{"compound": "SrCa3Te2S2", "space_group": "Cmmm", "system": "-1.5% biaxial strain in the (001) plane", "method": "rVV10", "calculated direct band gap [eV]": 1.620}
{"compound": "zinc-blende boron phosphide", "space_group": "F-43m, No. 216", "system": "-2.4% [001] uniaxial strain", "method": "PBEsol", "calculated direct band gap [eV]": 3.113, "measured": "BP (F-43m): smallest direct gap 4.25 eV (film, photo- and electroreflectance)"}
{"compound": "GeO4Si", "space_group": "Cmmm, No. 65", "method": "CAM-B3LYP", "calculated direct band gap [eV]": 8.632}
{"compound": "Rh2O3(II)-type gallium oxide", "system": "-1% [001] uniaxial strain", "method": "HSE06", "calculated direct band gap [eV]": 4.526, "ΔE vs. the undeformed cell [meV atom⁻¹]": 0.888, "uniaxial stress (+ tensile, − compressive) [GPa]": -3.066, "measured": "unstrained Ga2O3 (β, C2/m): smallest direct gap 4.9 eV (ARPES)"}
{"compound": "As2NaRbZn2", "space_group": "P-3m1, No. 164", "method": "HSE06", "calculated direct band gap [eV]": 1.081}
{"compound": "3C-SiC", "space_group": "F-43m", "system": "+4.5% biaxial strain in the (111) plane, other dimensions held", "method": "HSE06", "calculated direct band gap [eV]": 5.296, "measured": "unstrained SiC (3C, F-43m): smallest direct gap 5.8 eV (X5v-X1c critical point transition, assigned with band calculation, reflectivity)"}
{"compound": "CaF6Pd", "space_group": "Fm-3m, No. 225", "method": "PBEsol", "calculated direct band gap [eV]": 2.014}
{"compound": "Cs3NbO4", "space_group": "Imm2, No. 44", "method": "PBEsol", "calculated direct band gap [eV]": 3.521}